First-principles data

formula, space group, system, theory, remark, result, expt.
Hf4Os5Al (110), P4/mmm, -, DFT-r2SCAN, -, surface energy 2.8 J/m², -
TlGaTe2, I4/mcm, -, "AMSET without the carriers' screening of phonons (r2SCAN's bands fitted to HSE06's, with spin-orbit coupling)", -, mobility of electrons at 900 K by AMSET 9 cm²/(V s); peak power factor with electrons at 900 K by AMSET 13.3 μW/(cm K²); Seebeck coefficient with 10¹⁹ electrons per cm³ at 900 K by AMSET -431 μV/K; peak figure of merit with electrons at 900 K for an assumed lattice 0.69; mobility of electrons at 900 K by AMSET along the second-best axis 8 cm²/(V s); rate at which polar phonons scatter electrons in the pure crystal at 900 K 343.1 per ps, -
InGa2AlO6, Pna21, -, HSEsol, -, computed band gap 4.3 eV, -
Na2InTi(PO4)3, Cc, -, Boltzmann equation in r2SCAN, -, "share of the lattice thermal conductivity that is tunnelling between modes at 300 K by the Boltzmann equation in r2SCAN 65.19 %; mean width of the phonons, as a share of their frequency, in r2SCAN at 300 K 7.4 %; mean lattice thermal conductivity at 300 K by the Boltzmann equation in r2SCAN 1.11 W/(m K)", -
ScZrOs2 (110), Fm-3m, -, DFT-r2SCAN, -, work function 4.3 eV, -
rhombohedral YOF, -, -, DFT-r2SCAN, -, lattice thermal conductivity along a at 300 K by the Boltzmann equation in r2SCAN 8.46 W/(m K); lattice thermal conductivity along b at 300 K by the Boltzmann equation in r2SCAN 8.46 W/(m K); lattice thermal conductivity along c at 300 K by the Boltzmann equation in r2SCAN 5.85 W/(m K); free path beyond which half of the heat is carried at 300 K by the Boltzmann equation in r2SCAN 20.3 nm; mean lattice thermal conductivity with one isotope of each element at 300 K by the Boltzmann equation in r2SCAN 7.59 W/(m K); share of the heat-carrying phonons' scattering that is by four-phonon collisions at 300 K by the Boltzmann equation in r2SCAN 5.5 %, -
Rh3Cu, I4/mmm, -, DFT-r2SCAN, -, net moment 0.0 μB per atom, -
MgZrO3, R3c, -, DFT-r2SCAN, -, volume 11 Å³ per atom, -
double perovskite Ba2InTaO6, -, -, Boltzmann equation in r2SCAN, -, "share of the lattice thermal conductivity that is tunnelling between modes at 300 K by the Boltzmann equation in r2SCAN 5.70 %; ratio of the best direction's lattice thermal conductivity to the worst's at 300 K by the Boltzmann equation in r2SCAN 1.00; lattice thermal conductivity in its worst direction at 300 K by the Boltzmann equation in r2SCAN 6.64 W/(m K); mean width of the phonons, as a share of their frequency, at 300 K by the Boltzmann equation in r2SCAN 2.08 %; mean lattice thermal conductivity in r2SCAN at 300 K 6.64 W/(m K)", -
CaLaFeTaO6, Pc, -, r2SCAN+U, without scattering by spins, lattice thermal conductivity along a at 300 K by the Boltzmann equation in r2SCAN+U 2.97 W/(m K); lattice thermal conductivity along b at 300 K by the Boltzmann equation in r2SCAN+U 2.51 W/(m K); lattice thermal conductivity along c at 300 K by the Boltzmann equation in r2SCAN+U 2.88 W/(m K); lattice thermal conductivity in its best direction at 300 K by the Boltzmann equation in r2SCAN+U 3.33 W/(m K); mean lattice thermal conductivity with one isotope of each element at 300 K by the Boltzmann equation in r2SCAN+U 2.89 W/(m K), -
Hf2Ga, I4/mcm, (332) surface, DFT-r2SCAN, -, surface energy 2.0 J/m², -
TiO2-B, -, -, DFT-r2SCAN, -, volume 12 Å³ per atom, "TiO2 (P42/mnm): volume 10.39 Å³/atom (300 K, diffraction)"
Bi4O7, P-1, -, DFT-HSE06, -, volume 16 Å³ per atom, volume 15.47 Å³/atom (diffraction)
Nb2O5, Pmmn, -, DFT-r2SCAN, -, bulk modulus 160 GPa, -
Cs2SiB4O9, C2, -, DFT-r2SCAN, -, energy of formation -2.7 eV per atom, -
YNiSi3, Cmmm, -, "r2SCAN, harmonic", -, "lowest optical phonon at Γ (negative if imaginary) by r2SCAN 73 cm⁻¹; highest phonon at Γ without the LO shift by r2SCAN 481 cm⁻¹; lowest phonon among the waves that double the cell (negative if imaginary) by r2SCAN 62 cm⁻¹; most imaginary phonon (negative, or 0 if there is none) by r2SCAN 0 cm⁻¹; top of the phonon spectrum by r2SCAN 481 cm⁻¹; mean phonon frequency by r2SCAN 251 cm⁻¹", -
Nb3Pd (310), Pm-3n, -, DFT-r2SCAN, -, surface energy 2.5 J/m², -
GeSiO4, P3121, -, DFT-r2SCAN, -, net moment 0.0 μB per atom, -
NdCrB4 (110), Pbam, -, DFT-r2SCAN, -, work function 3.1 eV, -
NaSc3Se4 (0001), P63/mmc, -, DFT-r2SCAN, -, surface energy 0.5 J/m², -
B6As, R-3m, (10-11) surface, DFT-r2SCAN, -, ionization potential 5.9 eV, -
CaPd4P2, P42/mnm, -, isotropic Eliashberg theory in r2SCAN, -, superconducting temperature by isotropic Eliashberg theory 1.5 K, -
Ca2Ti3O8, C2/m, temperature: 300, "Boltzmann equation in PET-MAD, on a structure that the potential relaxed and DFT didn't", -, "mean lattice thermal conductivity at 300 K by the Boltzmann equation in a learned potential 3.47 W/(m K); lattice thermal conductivity in its best direction at 300 K by the Boltzmann equation in a learned potential 3.93 W/(m K); lattice thermal conductivity in its worst direction at 300 K by the Boltzmann equation in a learned potential 2.74 W/(m K); ratio of the best direction's lattice thermal conductivity to the worst's at 300 K by the Boltzmann equation in a learned potential 1.43; mean lattice thermal conductivity with one isotope of each element at 300 K by the Boltzmann equation in a learned potential 3.48 W/(m K); mean width of the phonons, as a share of their frequency, at 300 K by the Boltzmann equation in a learned potential 6.28 %", -
Mo3Mn3B8, Pmm2, -, DFT-r2SCAN, -, bulk modulus 266 GPa, -